DFT results

At the PBEsol0 level, half-Heusler FeSbTa (F-43m) shows a calculated band gap of 2.27 eV. Experimentally, it has a band gap of 0.53 eV (room-temperature FTIR reflectance).
According to PBEsol, ordered Sn0.5Si0.5O2 (I4_1md) (cell parameters taken from SiGeO4) has a calculated band gap of 4.28 eV.
According to HSE06@PBE, wurtzite ZnO (P63mc) (+3% biaxial strain in the (11-20) plane) has a calculated band gap of 2.22 eV. Measurements on unstrained ZnO (P63mc) find a band gap of 3.34 eV.
At the mBJ level, HgSe6Zn5 (Pm) ((001) in-plane biaxial strain of -1%) shows a calculated band gap of 1.88 eV.
At the PBE level, SrCu2O3 (Cmmm) (-3% biaxial strain in the (001) plane, other dimensions held) shows a calculated band gap of 0.00 eV.
At the GW (G₀W₀@PBE) level, hexagonal delafossite CuO2Sc ((0001) in-plane biaxial strain of -2%) shows a calculated band gap of 3.45 eV. Measurements on unstrained CuO2Sc (phase not stated) find a band gap of 3.5 eV.
At the r2SCAN level, famatinite Ga0.75Al0.25As ((100) in-plane biaxial strain of +0.5%) shows a calculated band gap of 1.25 eV. In the lab, Ga0.75Al0.25As (alloy, F-43m) shows a band gap of 1.81 eV (film, 300 K, direct, reflectivity).
According to r2SCAN, ordered Sn0.2Si0.8C (P3m1) has a calculated band gap of 0.93 eV.